DFT results

formula; space group; system; method; remark; volume per atom [Å³/atom]; measured
hexagonal barium iodide; -; -; r²SCAN+D3(BJ); -; 42; BaI2 (Pnma): volume 42.18 Å³/atom (diffraction)
CoFe; P-6m2, #187; (0001) plane strained biaxially by -1%; MEAM (force field); -; 11; unstrained CoFe (Pm-3m): volume 11.66 Å³/atom (diffraction)
Ag2NiSn; Pm, #6; -; MACE-MPA-0 (machine-learned potential); -; 17; -
greenockite (cadmium sulphide); -; uniaxial strain ε = -1.6% along [11-20]; Stillinger-Weber (force field); -; 25; unstrained CdS (P63mc): volume 25.12 Å³/atom (diffraction)
ordered CdSe0.5Te0.5; P4/mmm, #123; -; DFT (r2SCAN); -; 26; -
Te5Se7; P1; +1% biaxial strain in the (001) plane; DFT (PBEsol); -; 27; -
calcium metaniobate; P4_2/mnm, #136; (001) plane strained biaxially by -2.4%; DFT (r2SCAN); -; 12; unstrained CaNb2O6 (Pbcn): volume 12.41 Å³/atom (diffraction)
SnPt3SSe7; P3m1, #156; -; GFN1-xTB (tight binding); -; 19; -
V2NbMoO8; Cmmm, #65; -; PET-OMat-S (machine-learned potential); doubtful: it relaxed to a cell whose proportions differ from the given one's by over 8%; 11; -
MoWO5; I4mm, #107; -; PET-OMat-S (machine-learned potential); -; 19; -
In2GaAlSb4; P3m1; +2.4% biaxial strain in the (0001) plane; DFT (r2SCAN); -; 33; -
Li2MnFeO4; I-4m2, #119; uniaxial strain ε = -2% along [110]; PET-OMat-S (machine-learned potential); -; 9; -
SiSn; P63/mmc; -; DFT (PBE); -; 23; -
Ti3TaIrCu5; Amm2, #38; under an applied pressure of 8 GPa; vdW-DF-C09; -; 13; -
ZrW2TiSi4; Pm, #6; (001) plane strained biaxially by -1.5%; MACE-MPA-0 (machine-learned potential); doubtful: it relaxed to a cell whose proportions differ from the given one's by over 8%; 15; -
antifluorite sodium selenide; -; uniaxial strain ε = +2% along [001]; DFT-LDA; -; 25; unstrained Na2Se (Fm-3m): volume 26.31 Å³/atom (diffraction)
BaCrSb2; I4/mmm, #139; -; PET-OMat-S (machine-learned potential); -; 31; -
LaBiFe2O6; R3, #146; (0001) plane strained biaxially by +1.6%; DFT (r2SCAN); -; 13; -
gamma-InSe; R3m; +1% uniaxial strain along [0001]; optB88-vdW; -; 31; -
TiSiC2; P3m1, #156; (0001) plane strained biaxially by +0.8%; DFT (PBEsol); -; 12; -
HgZnSSe; P3m1, #156; -; PBE+D3(BJ); -; 25; -
In5AlAs4P2; Pmm2; -; SevenNet-l3i5 (machine-learned potential); -; 27; -
BaPbO2; R-3m, #166; -; MACE-MPA-0 (machine-learned potential); -; 25; -
Zn2SSe; P3m1; -; DFT (PBEsol); -; 21; -